Computed values

Compound, Symmetry, Case, Functional, Remark, Result, measured
Cd2BiBr, "R-3m, #166", pressure: 2 GPa, r²SCAN, -, volume 28.0 Å³/atom, -
GeSi2N4, "P2_1/m, #11", -, LDA, -, formation energy per atom -1.04 eV/atom, -
TiTa2Nb2N5, "R3m, #160", pressure: 12 GPa, GGA-PBE, -, unit-cell parameter a 3.059 angstrom; c-axis lattice parameter 37.72 angstrom; density ρ 10.85 g/cm³; mean NN distance 2.154 angstrom; d_min(N–first shell) 2.102 angstrom; longest N–neighbour distance in the first coordination sphere 2.198 angstrom, -
WSnHfSe6, "P3m1, #156", -, rev-vdW-DF2, -, formation energy per atom -0.59 eV/atom, -
ordered Mg0.5Zn0.5O, "Cm, #8", [100] axis strained uniaxially by +1%, PET-OMat-S (machine-learned potential), -, E_strained − E_unstrained 0.477 meV per atom; uniaxial normal stress (compression negative) 1.253 GPa, -
InGaNAs, "R3m, #160", -, PET-OMat-S (machine-learned potential), -, VRH shear modulus G 15.85 GPa; Young's modulus (Voigt–Reuss–Hill average) 44.09 GPa; elastic stiffness constant C11 73.04 GPa; elastic stiffness constant C12 54.26 GPa; elastic stiffness constant C13 60.36 GPa; elastic stiffness constant C33 145.8 GPa, -
FeCl2, R-3m, -, r²SCAN+rVV10, -, softest optical mode frequency at q = 0 (negative if unstable) 159.2 cm^-1, -
ordered Sn0.5Si0.5O2, "P2, #3", -1% biaxial strain parallel to (001), GGA-PBE, doubtful, directional harmonic mean hole mass ⟨1/mh*⟩⁻¹ 5.385 m_e, -
cubic perovskite BaRuO3, Pm-3m, -, r²SCAN+rVV10, -, DOS near EF (about ±0.2 eV) 0.252 states/eV per atom; spin polarization ratio near the Fermi energy -50.81 %; maximum local spin moment 1.648 Bohr magnetons, -
BC8 tin, -, -, GGA-PBE, -, DOS near EF (about ±0.2 eV) 0.269 states/eV per atom, -
Sc4Y3N7, "C2/m, #12", -, GGA-PBEsol, -, calculated band-gap energy 0.00 eV, -
NiZnSn2, "P-3m1, #164", pressure: 2.5 GPa, LDA, -, softest optical mode frequency at q = 0 (negative if unstable) 129.9 cm^-1, -
ordered TaWSe2.5Te1.5, "P3m1, #156", +4.5% biaxial strain parallel to (0001), optB88-vdW, "doubtful: the average over energy may be far from the value at the Fermi level itself, and can even change the other way", DOS near EF (about ±0.4 eV) 0.394 states/eV per atom, -
cubic strontium titanate, -, [001] axis strained uniaxially by -3%, LDA, -, calculated band-gap energy 1.81 eV, unstrained SrTiO3 (Pm-3m): band gap = 3.2 eV (bulk)
TiNb6N7, R-3m, -, LAK, -, DOS near EF (about ±0.4 eV) 0.500 states/eV per atom, -
ordered Sn0.25Si0.25Ge0.5, "P-4m2, #115", [001] axis strained uniaxially by +1.2%, GGA-PBE, -, E_strained − E_unstrained 0.759 meV per atom; uniaxial normal stress (compression negative) 0.866 GPa, -
HfSn3Se8, "R-3m, #166", -, MACE-MPA-0 (machine-learned potential), -, formation energy per atom -0.58 eV/atom, -
GeH4, Cmcm, -, GGA-PBE, doubtful: it includes the strain energy of another functional's geometry, formation energy per atom 0.33 eV/atom, -
γ′-trinickel aluminide, "Pm-3m, #221", -, LAK, -, net magnetization 0.26 μ_B/atom, saturation moment per atom = 0.0575 μB (L12)
chromium disulfide, "Fd-3m, #227", R-3m before relaxation, rev-vdW-DF2, -, formation energy per atom -0.66 eV/atom, -
ordered In0.5Ga0.5P, "P3m1, #156", [0001] axis strained uniaxially by +1%, r²SCAN, -, volume 23.1 Å³/atom, -
BYNO, "Fm-3m, #225", -1% biaxial strain parallel to (111), GGA-PBEsol, doubtful: the result may have an error that comes from the set-up or the analysis, electron effective mass m* 0.64 m_e, -
fcc copper, -, -, GGA-PBE, -, B0 139 GPa, bulk modulus = 140 GPa (fcc)
cubic tantalum carbide, -, -, r²SCAN, without LO-TO splitting, highest phonon wavenumber at q = 0 (without LO–TO splitting) 535 cm^-1, -
Zr5SiN8, R-3m, at 10 GPa, HSE06@PBE, -, calculated min. direct gap 2.074 eV, -
YAl5N6, P-3m1, -, GW (G0W0@PBE), -, calculated band-gap energy 1.17 eV, -
ordered In0.5Ga0.5N, "P3m1, #156", -1% biaxial strain parallel to (0001), PET-OMat-S (machine-learned potential), without LO-TO splitting, highest phonon wavenumber at q = 0 (without LO–TO splitting) 631 cm^-1, -
SnGe2O6, "C2, #5", -1% biaxial strain parallel to (010), LDA, doubtful: it relaxed to a cell whose proportions differ from the given one's by over 8%, volume 12.9 Å³/atom, -
PbSrHf2O6, "Fm-3m, #225", -, GGA-PBE, -, electron effective mass m* 0.37 m_e, -
ordered Mg0.25Cd0.25Zn0.5S, "P3m1, #156", [11-20] axis strained uniaxially by -0.75%, SevenNet-l3i5 (machine-learned potential), -, E_strained − E_unstrained 0.235 meV per atom; uniaxial normal stress (compression negative) -0.452 GPa, -
rocksalt potassium fluoride, -, -, PW91, -, VRH shear modulus G 17.94 GPa; Young's modulus (Voigt–Reuss–Hill average) 44.81 GPa; elastic stiffness constant C11 62.81 GPa; elastic stiffness constant C12 13.24 GPa; elastic stiffness constant C44 14.42 GPa, "shear modulus = 16.7 GPa (NaCl structure, polycrystal, 298 K, Voigt-Reuss-Hill average of single-crystal constants, from single-crystal elastic constants), Young's modulus = 41 GPa, C11 = 64.9 GPa (single crystal, 300 K), C12 = 14.9 GPa (rock salt, single crystal), C44 = 12.5 GPa (single crystal, 300 K)"
InAlAsSb, Pmm2, +1.2% uniaxial strain along [001], GGA-PBEsol, -, softest optical mode frequency at q = 0 (negative if unstable) 54.95 cm^-1, -